Calculated properties

- GaSi7Te2 in Cmc21: r2SCAN+D4 V/N 24.0 Å³ per atom
- Zr25Ge6N8Te4 in C2/m, No. 12: r2SCAN meta-GGA formation energy from the elements -1.25 eV atom⁻¹
- SrMgTe2 in P2_1/c, No. 14: r2SCAN+rVV10 V/N 34.8 Å³ per atom
- SrCa3N2F2 in P2/c, No. 13: HSE06 hybrid DFT calculated energy band gap 2.88 eV
- Na2Ca6Mn8Si15H3O42(BO3) in P1, neutral Si vacancy, Si-rich: r2SCAN+U defect formation enthalpy ΔHf 0.78 eV
- Na2Li6Ir6As7 in P-6, No. 174: r2SCAN+rVV10 G-modulus 40 GPa, elastic modulus 107 GPa
- Na2B5C2N3 in C222_1, No. 20: r2SCAN meta-GGA G-modulus 76 GPa, elastic modulus 186 GPa
- Zn2TiGeN4 in I-4: DD-RSH-CAM with spin-orbit coupling calculated energy band gap 4.37 eV
- Li2HgCl4 in Fd-3m, No. 227: r2SCAN+rVV10 calculated energy band gap 2.87 eV
- Mg3Cd5O8 in R-3m, No. 166: r2SCAN meta-GGA formation energy from the elements -1.83 eV atom⁻¹
- BePdCl6 in P1, No. 1: HSE06 hybrid DFT calculated energy band gap 2.21 eV
- chalcopyrite copper indium diselenide: r2SCAN meta-GGA V/N 24.6 Å³ per atom; vs experiment: volume 24.29 Å³/atom (diffraction)